Ga3AsSb2 (Imm2)
functional: PBE
V/N: 27.9 Å^3/atom

Al4SbAs3 (P-43m)
functional: SCAN
V/N: 24.4 Å^3/atom

In2HfSiO7 (Cm)
functional: MACE-MPA-0+D3(BJ) (machine-learned potential)
V/N: 13.8 Å^3/atom

Sc6Al3InN10 (Amm2)
functional: PET-OMat-S (machine-learned potential)
V/N: 10.9 Å^3/atom

W2MoSi6 (Fmmm)
functional: PET-MAD-S 1.6 (machine-learned potential)
V/N: 13.3 Å^3/atom

ZrTaVSi6 (P2)
functional: PBEsol
V/N: 14.5 Å^3/atom

NaLiH4N2 (Fdd2)
functional: PBEsol
V/N: 9.0 Å^3/atom

PdCo3Ni3AgIn4 (Pm)
functional: SevenNet-0 (machine-learned potential)
V/N: 16.8 Å^3/atom

TiSi (Cmmm)
functional: PBEsol
V/N: 14.1 Å^3/atom

In3GaAlSb5 (Pm)
functional: PET-OMAD-S (machine-learned potential)
V/N: 32.2 Å^3/atom

wurtzite CuCl (P63mc)
functional: PBE
V/N: 20.1 Å^3/atom
expt.: volume = 21.25 Å³/atom (diffraction)

SnPtS4 (P2/m)
functional: PBE+D3(BJ)
V/N: 20.0 Å^3/atom